{"compound": "tetragonal CaIrRuSn₂", "space_group": "I4̄m2, tetragonal", "method": "HSE06", "compression modulus [GPa]": 102}
{"compound": "trigonal BaGeHIn", "space_group": "P3m1, trigonal", "method": "PBEsol", "formation energy per atom [eV/atom]": -0.49}
{"compound": "rhombohedral Cl₆Rb₂Sn", "space_group": "R3̄, rhombohedral", "method": "HSE06", "calculated E_g [eV]": 4.11, "experiment": "Cl6Rb2Sn (Fm-3m): optical gap = 4.42 eV (powder, diffuse reflectance)"}
{"compound": "hexagonal Al₃AuGe₂Y₃", "space_group": "P6̄2m, hexagonal", "method": "HSE03", "mean atomic volume [Å³/atom]": 20.3}
{"compound": "TiAg2", "space_group": "Cmmm", "method": "PBEsol", "mean atomic volume [Å³/atom]": 16.8}
{"compound": "monoclinic LaSb₂Se₂Y₃", "space_group": "Pm, monoclinic", "system": "under biaxial strain of -0.5% in the (100) plane", "method": "PBEsol", "lowest q = 0 optical phonon frequency ν_opt (minus sign if imaginary) [cm-1]": 64.02}
{"compound": "cubic Hf₃P₄", "space_group": "I4̄3d, cubic", "method": "PET-OMat-S (machine-learned potential)", "lowest q = 0 optical phonon frequency ν_opt (minus sign if imaginary) [cm-1]": 62.35}
{"compound": "Cs₂CuF₆K double perovskite", "system": "under biaxial strain of -0.8% in the (111) plane", "method": "PBEsol+DMFT", "largest screened d-shell local moment in the paramagnetic phase [μ_B]": 1.794, "largest unscreened (instantaneous) d-shell local moment [μ_B]": 1.842}
{"compound": "hexagonal In₃Ti₄", "space_group": "P6/mmm, hexagonal", "method": "PBEsol+SOC", "calculated E_g [eV]": 0.00}
{"compound": "orthorhombic ordered HfIn₀.₅Ga₀.₅", "space_group": "Amm2, orthorhombic", "method": "PBEsol", "lowest q = 0 optical phonon frequency ν_opt (minus sign if imaginary) [cm-1]": 69.91, "λ_e-ph": 0.546, "mean free path l_e of conduction electrons at 300 K [nm]": 3.988}
{"compound": "hexagonal BGaTi", "space_group": "P6̄m2, hexagonal", "method": "LDA", "lowest q = 0 optical phonon frequency ν_opt (minus sign if imaginary) [cm-1]": 109.2}
{"compound": "Cd4SnSe5", "space_group": "I4/mmm", "method": "r2SCAN", "remark": "without LO-TO splitting", "ω_max(Γ) [cm-1]": 164}
{"compound": "tetragonal Cd₂MgS₃", "space_group": "I4̄m2, tetragonal", "system": "+0.5% [001] uniaxial strain", "method": "HSE06", "calculated direct gap E_g,dir [eV]": 2.760}
{"compound": "trigonal Ge₇SiSn₄", "space_group": "P3m1, trigonal", "method": "GFN1-xTB (tight binding)", "elastic stiffness constant C44 [GPa]": 14.72, "ν_H": 0.372, "calculated Vickers hardness (empirical relation) [GPa]": 2.585, "aggregate compressional wave velocity V_P [km/s]": 3.999, "transverse sound velocity v_t of the polycrystalline aggregate [km/s]": 1.806, "Debye temperature derived from elastic moduli [K]": 203.0}
{"compound": "Cd2SnO4", "space_group": "Pbam", "system": "-1.2% biaxial strain in the (100) plane", "method": "DD-r2SCANH", "calculated direct gap E_g,dir [eV]": 2.958}
{"compound": "tetragonal ordered Sn₀.₂₅Ge₀.₇₅", "space_group": "I4̄2d, tetragonal", "method": "PBEsol", "DOS near E_F (about ±0.2 eV) [states/eV per atom]": 0.026}
{"compound": "tetragonal Fe₂NScV", "space_group": "P4/mmm, tetragonal", "method": "PET-OMat-S (machine-learned potential)", "G_VRH [GPa]": 57.20, "Young's modulus (Voigt–Reuss–Hill average) [GPa]": 146.1, "largest normal-mode wavenumber at the simulation cell's Brillouin-zone center [cm-1]": 646.2, "ν_H": 0.278, "aggregate compressional wave velocity V_P [km/s]": 5.508, "transverse sound velocity v_t of the polycrystalline aggregate [km/s]": 3.057}
{"compound": "RuCu3", "space_group": "P-6m2", "method": "r2SCAN", "formation energy per atom [eV/atom]": 0.18}
{"compound": "orthorhombic Cs₂Pt₃Te₄", "space_group": "Fmmm, orthorhombic", "method": "r2SCAN", "conduction-band effective mass [mₑ]": 0.63}
{"compound": "trigonal Cs₂I₃Rb", "space_group": "P3̄m1, trigonal", "method": "PBEsol", "compression modulus [GPa]": 10}
{"compound": "TiSi2C3", "space_group": "P3m1", "system": "-3% uniaxial strain along [0001], other dimensions held", "method": "HSE06", "calculated direct gap E_g,dir [eV]": 2.172}
{"compound": "CaB2SiO6", "space_group": "R-3", "method": "TM", "mean atomic volume [Å³/atom]": 9.5}
{"compound": "trigonal Au₂BaGa₂Mg", "space_group": "P3̄m1, trigonal", "method": "LDA", "remark": "doubtful: it includes the strain energy of another functional's geometry", "formation energy per atom [eV/atom]": -0.62}
{"compound": "orthorhombic Mo₂Nb", "space_group": "Cmcm, orthorhombic", "system": "external pressure of 4 GPa", "method": "HSE06", "lowest q = 0 optical phonon frequency ν_opt (minus sign if imaginary) [cm-1]": 146.4}
{"compound": "tetragonal AgPdPtSi", "space_group": "P4mm, tetragonal", "method": "PET-OMat-S (machine-learned potential)", "compression modulus [GPa]": 139}
{"compound": "H3F2", "space_group": "P1", "system": "at 4.5 GPa", "method": "r2SCAN+D3(BJ)", "calculated E_g [eV]": 9.49}
{"compound": "GaAsO4", "space_group": "I41/amd", "method": "HSE06", "calculated E_g [eV]": 3.74}
{"compound": "hexagonal Co₅Nb", "space_group": "P6̄2m, hexagonal", "method": "r2SCAN", "DOS near E_F (about ±0.2 eV) [states/eV per atom]": 0.978, "degree of spin polarisation around E_F [%]": -42.05, "maximum local spin moment [μ_B]": 1.514}
{"compound": "tetragonal AlCuPt₂", "space_group": "I4/mmm, tetragonal", "method": "PET-OMAD-S (machine-learned potential)", "compression modulus [GPa]": 202}
{"compound": "trigonal Cu₂Ge₂MgSr", "space_group": "P3̄m1, trigonal", "system": "using the SrMgZn₂Ge₂ cell parameters", "method": "PBEsol", "ρλ along the c-axis [10⁻¹⁶ Ω m²]": 18.48}
{"compound": "rhombohedral HfPtSe₆Sn", "space_group": "R3, rhombohedral", "method": "rVV10", "remark": "doubtful: the gap is so narrow that the bands may be inverted", "conduction-band effective mass [mₑ]": 1.13}
{"compound": "Mg3SnS4", "space_group": "P4/mmm", "method": "PBEsol", "mean atomic volume [Å³/atom]": 19.3}